DFT results

Formula; Symmetry; Case; measured; Theory; Remark; Result
Ti4GaN2; Cmcm, orthorhombic; double counting: fixed, bands: r2scan, kelvin: 600; -; r²SCAN+DMFT at 600 K with a fixed double counting, paramagnetic; -; "DMFT bandgap E_g in the PM phase 0.0 eV; DFT+DMFT mass enhancement factor 1.18"
Nb2Co; I4/mcm, tetragonal; -; -; r²SCAN+DMFT at 600 K with a fixed double counting, paramagnetic; -; "DMFT bandgap E_g in the PM phase 0.0 eV; DFT+DMFT mass enhancement factor 1.12; Sommerfeld coefficient γ per formula unit from DMFT 6.2 mJ/(mol K²); largest DMFT instantaneous local moment m_inst along the spin quantisation axis 1.72 μB; maximum persistent local magnetic moment along one axis in the paramagnetic state (DMFT) 0.08 μB"
TmCoSi2; Cmcm, orthorhombic; -; -; PBEsol+DMFT at 600 K with a fixed double counting, paramagnetic; "4f levels left out; 4f moments left out"; "DMFT bandgap E_g in the PM phase 0.0 eV; DFT+DMFT mass enhancement factor 1.13; Sommerfeld coefficient γ per formula unit from DMFT 4.8 mJ/(mol K²); largest DMFT instantaneous local moment m_inst along the spin quantisation axis 1.32 μB; maximum persistent local magnetic moment along one axis in the paramagnetic state (DMFT) 0.08 μB"
TiAuAl; P6_3/mmc, hexagonal; -; -; r²SCAN+DMFT at 600 K with a fixed double counting, paramagnetic; -; "DMFT bandgap E_g in the PM phase 0.0 eV; DFT+DMFT mass enhancement factor 1.36; Sommerfeld coefficient γ per formula unit from DMFT 11.9 mJ/(mol K²); DMFT local moment μ_loc (instantaneous) 1.674 μB; DMFT local moment m_loc on long timescales 0.40 μB"
Gd3Ni7B2; P63/mmc; -; -; r²SCAN+DMFT at 600 K with a fixed double counting, paramagnetic; -; "DMFT bandgap E_g in the PM phase 0.0 eV; DFT+DMFT mass enhancement factor 1.18; Sommerfeld coefficient γ per formula unit from DMFT 13.5 mJ/(mol K²); largest DMFT instantaneous local moment m_inst along the spin quantisation axis 1.02 μB; maximum persistent local magnetic moment along one axis in the paramagnetic state (DMFT) 0.05 μB"
Ti2Fe4Al3; P-3m1, trigonal; -; -; r²SCAN+DMFT at 600 K with a fixed double counting, paramagnetic; -; "DMFT bandgap E_g in the PM phase 0.0 eV; DFT+DMFT mass enhancement factor 1.40; Sommerfeld coefficient γ per formula unit from DMFT 9.4 mJ/(mol K²); largest DMFT instantaneous local moment m_inst along the spin quantisation axis 1.67 μB; maximum persistent local magnetic moment along one axis in the paramagnetic state (DMFT) 0.20 μB"
Fe3Pd4Cu; P4/mmm; double counting: fixed, kelvin: 600; -; r²SCAN+DMFT at 600 K with a fixed double counting, paramagnetic; -; "DMFT bandgap E_g in the PM phase 0.0 eV; maximum persistent local magnetic moment along one axis in the paramagnetic state (DMFT) 2.83 μB; largest DMFT instantaneous local moment m_inst along the spin quantisation axis 2.97 μB"
Co13Ir2; P-1, triclinic; -; -; r²SCAN+DMFT at 600 K with a fixed double counting, paramagnetic; -; "DMFT bandgap E_g in the PM phase 0.0 eV; largest DMFT instantaneous local moment m_inst along the spin quantisation axis 1.57 μB; maximum persistent local magnetic moment along one axis in the paramagnetic state (DMFT) 0.59 μB"
Nb6Sn5; Immm; -; band gap 0 eV (a metal, no gap); PBEsol+DMFT at 600 K with a fixed double counting, paramagnetic; -; "DMFT bandgap E_g in the PM phase 0.0 eV; DFT+DMFT mass enhancement factor 1.12; Sommerfeld coefficient γ per formula unit from DMFT 16.6 mJ/(mol K²); DMFT local moment μ_loc (instantaneous) 1.762 μB; DMFT local moment m_loc on long timescales 0.12 μB"
VCr2C2; Cmcm, orthorhombic; -; -; r²SCAN+DMFT at 600 K with a fixed double counting, paramagnetic; -; "DMFT bandgap E_g in the PM phase 0.0 eV; DFT+DMFT mass enhancement factor 1.35; Sommerfeld coefficient γ per formula unit from DMFT 13.2 mJ/(mol K²); DMFT local moment μ_loc (instantaneous) 1.984 μB"
TaFe2; P6_3/mmc, hexagonal; -; band gap 0 eV (metallic, no gap); r²SCAN+DMFT at 600 K with a fixed double counting, paramagnetic; -; "DMFT bandgap E_g in the PM phase 0.0 eV; largest DMFT instantaneous local moment m_inst along the spin quantisation axis 1.90 μB; DMFT local moment m_loc on long timescales 0.55 μB"
MnGaSi; P4/nmm; double counting: fixed, bands: pbesol, kelvin: 600; -; PBEsol+DMFT at 600 K with a fixed double counting, paramagnetic; -; "DMFT bandgap E_g in the PM phase 0.0 eV; maximum persistent local magnetic moment along one axis in the paramagnetic state (DMFT) 1.80 μB; largest DMFT instantaneous local moment m_inst along the spin quantisation axis 2.51 μB"
Co2ZrAl; Fm-3m; double counting: fixed, bands: r2scan, kelvin: 600; -; r²SCAN+DMFT at 600 K with a fixed double counting, paramagnetic; -; "DMFT bandgap E_g in the PM phase 0.0 eV; maximum persistent local magnetic moment along one axis in the paramagnetic state (DMFT) 0.38 μB; largest DMFT instantaneous local moment m_inst along the spin quantisation axis 1.41 μB"
MnCo3Ge2; P-3m1; -; -; r²SCAN+DMFT at 600 K with a fixed double counting, paramagnetic; -; "DMFT bandgap E_g in the PM phase 0.0 eV; largest DMFT instantaneous local moment m_inst along the spin quantisation axis 3.57 μB; DMFT local moment m_loc on long timescales 3.38 μB"
V2Ru3In; P-3m1, trigonal; double counting: fixed, bands: pbesol, kelvin: 600; -; PBEsol+DMFT at 600 K with a fixed double counting, paramagnetic; -; "DMFT bandgap E_g in the PM phase 0.0 eV; DFT+DMFT mass enhancement factor 1.33; Sommerfeld coefficient γ per formula unit from DMFT 19.4 mJ/(mol K²); maximum persistent local magnetic moment along one axis in the paramagnetic state (DMFT) 0.36 μB; largest DMFT instantaneous local moment m_inst along the spin quantisation axis 1.84 μB"
Ti4GeSi7; I2_12_12_1, orthorhombic; -; -; PBEsol+DMFT at 600 K with a fixed double counting, paramagnetic; -; "DMFT bandgap E_g in the PM phase 0.0 eV; DFT+DMFT mass enhancement factor 1.11; Sommerfeld coefficient γ per formula unit from DMFT 13.0 mJ/(mol K²); largest DMFT instantaneous local moment m_inst along the spin quantisation axis 1.64 μB; maximum persistent local magnetic moment along one axis in the paramagnetic state (DMFT) 0.10 μB"
AlCrF5; Immm, orthorhombic; u: 8.4, double counting: following, bands: r2scan, kelvin: 600; -; r²SCAN+DMFT at 600 K with U = 8.4 eV, paramagnetic; -; "DMFT bandgap E_g in the PM phase 5.47 eV; maximum persistent local magnetic moment along one axis in the paramagnetic state (DMFT) 3.96 μB; largest DMFT instantaneous local moment m_inst along the spin quantisation axis 3.97 μB"
ZrMnFe; Amm2, orthorhombic; -; -; PBEsol+DMFT at 600 K with a fixed double counting, paramagnetic; -; "DMFT bandgap E_g in the PM phase 0.0 eV; DFT+DMFT mass enhancement factor 2.65; Sommerfeld coefficient γ per formula unit from DMFT 43.4 mJ/(mol K²); largest DMFT instantaneous local moment m_inst along the spin quantisation axis 2.72 μB; maximum persistent local magnetic moment along one axis in the paramagnetic state (DMFT) 1.93 μB"
Ba2NiZn; R3m, rhombohedral; -; -; PBEsol+DMFT at 600 K with a fixed double counting, paramagnetic; -; "DMFT bandgap E_g in the PM phase 0.0 eV; DFT+DMFT mass enhancement factor 1.10; Sommerfeld coefficient γ per formula unit from DMFT 5.2 mJ/(mol K²); largest DMFT instantaneous local moment m_inst along the spin quantisation axis 0.86 μB; maximum persistent local magnetic moment along one axis in the paramagnetic state (DMFT) 0.00 μB"
Ti3ZnN; Pm-3m, cubic; double counting: fixed, bands: pbesol, kelvin: 600; -; PBEsol+DMFT at 600 K with a fixed double counting, paramagnetic; -; "DMFT bandgap E_g in the PM phase 0.0 eV; DFT+DMFT mass enhancement factor 1.26; Sommerfeld coefficient γ per formula unit from DMFT 10.1 mJ/(mol K²); DMFT local moment m_loc on long timescales 0.18 μB; DMFT local moment μ_loc (instantaneous) 1.629 μB"
Ti2NbAl; Cmcm; -; -; PBEsol+DMFT at 600 K with a fixed double counting, paramagnetic; -; "DMFT bandgap E_g in the PM phase 0.0 eV; DFT+DMFT mass enhancement factor 1.15; Sommerfeld coefficient γ per formula unit from DMFT 8.1 mJ/(mol K²); largest DMFT instantaneous local moment m_inst along the spin quantisation axis 1.75 μB; maximum persistent local magnetic moment along one axis in the paramagnetic state (DMFT) 0.12 μB"
Sc2Ni3Ge5; Cmc2_1, orthorhombic; double counting: fixed, bands: r2scan, kelvin: 600; -; r²SCAN+DMFT at 600 K with a fixed double counting, paramagnetic; -; "DMFT bandgap E_g in the PM phase 0.0 eV; DFT+DMFT mass enhancement factor 1.09; Sommerfeld coefficient γ per formula unit from DMFT 10.4 mJ/(mol K²); maximum persistent local magnetic moment along one axis in the paramagnetic state (DMFT) 0.05 μB; largest DMFT instantaneous local moment m_inst along the spin quantisation axis 0.99 μB"
FeCo5Ga6; Immm, orthorhombic; -; -; r²SCAN+DMFT at 600 K with a fixed double counting, paramagnetic; -; "DMFT bandgap E_g in the PM phase 0.0 eV; DFT+DMFT mass enhancement factor 1.46; Sommerfeld coefficient γ per formula unit from DMFT 15.3 mJ/(mol K²); DMFT local moment μ_loc (instantaneous) 1.735 μB; DMFT local moment m_loc on long timescales 0.29 μB"
YZrFe4; F-43m, cubic; -; -; r²SCAN+DMFT at 600 K with a fixed double counting, paramagnetic; -; DMFT bandgap E_g in the PM phase 0.0 eV
Mn2FeSi; F-43m, cubic; -; -; r²SCAN+DMFT at 600 K with a fixed double counting, paramagnetic; -; "DMFT bandgap E_g in the PM phase 0.0 eV; largest DMFT instantaneous local moment m_inst along the spin quantisation axis 2.73 μB; DMFT local moment m_loc on long timescales 2.27 μB"
FeGa3; P4_2/mnm, tetragonal; -; -; PBEsol+DMFT at 600 K with a fixed double counting, paramagnetic; -; "DMFT bandgap E_g in the PM phase 0.4 eV; largest DMFT instantaneous local moment m_inst along the spin quantisation axis 1.68 μB; maximum persistent local magnetic moment along one axis in the paramagnetic state (DMFT) 0.00 μB"
Ti3Co5; Im-3m, cubic; double counting: fixed, bands: pbesol, kelvin: 600; -; PBEsol+DMFT at 600 K with a fixed double counting, paramagnetic; -; "DMFT bandgap E_g in the PM phase 0.0 eV; DFT+DMFT mass enhancement factor 1.84; Sommerfeld coefficient γ per formula unit from DMFT 50.7 mJ/(mol K²); maximum persistent local magnetic moment along one axis in the paramagnetic state (DMFT) 0.95 μB; largest DMFT instantaneous local moment m_inst along the spin quantisation axis 1.63 μB"
Y2Rh3Al9; Cmcm, orthorhombic; -; -; PBEsol+DMFT at 600 K with a fixed double counting, paramagnetic; -; "DMFT bandgap E_g in the PM phase 0.0 eV; DFT+DMFT mass enhancement factor 1.02; Sommerfeld coefficient γ per formula unit from DMFT 12.3 mJ/(mol K²); largest DMFT instantaneous local moment m_inst along the spin quantisation axis 1.14 μB; maximum persistent local magnetic moment along one axis in the paramagnetic state (DMFT) 0.00 μB"
double perovskite Ba2MnMoO6; Fm-3m; double counting: following, kelvin: 600; -; PBEsol+DMFT at 600 K, paramagnetic; -; "DMFT bandgap E_g in the PM phase 1.5 eV; maximum persistent local magnetic moment along one axis in the paramagnetic state (DMFT) 4.78 μB; largest DMFT instantaneous local moment m_inst along the spin quantisation axis 4.81 μB"
Ti3PbC2; P6_3/mmc, hexagonal; -; -; PBEsol+DMFT at 600 K with a fixed double counting, paramagnetic; -; "DMFT bandgap E_g in the PM phase 0.0 eV; DFT+DMFT mass enhancement factor 1.13; Sommerfeld coefficient γ per formula unit from DMFT 5.6 mJ/(mol K²); largest DMFT instantaneous local moment m_inst along the spin quantisation axis 1.56 μB; maximum persistent local magnetic moment along one axis in the paramagnetic state (DMFT) 0.04 μB"
YCoAl2; Cmcm; -; -; r²SCAN+DMFT at 600 K with a fixed double counting, paramagnetic; -; "DMFT bandgap E_g in the PM phase 0.0 eV; DFT+DMFT mass enhancement factor 1.11; largest DMFT instantaneous local moment m_inst along the spin quantisation axis 1.32 μB; maximum persistent local magnetic moment along one axis in the paramagnetic state (DMFT) 0.11 μB"
Zr3Cr2Ga6; Pmmn, orthorhombic; double counting: fixed, bands: pbesol, kelvin: 600; -; PBEsol+DMFT at 600 K with a fixed double counting, paramagnetic; -; "DMFT bandgap E_g in the PM phase 0.0 eV; DFT+DMFT mass enhancement factor 1.49; Sommerfeld coefficient γ per formula unit from DMFT 20.6 mJ/(mol K²); maximum persistent local magnetic moment along one axis in the paramagnetic state (DMFT) 0.79 μB; largest DMFT instantaneous local moment m_inst along the spin quantisation axis 2.233 μB"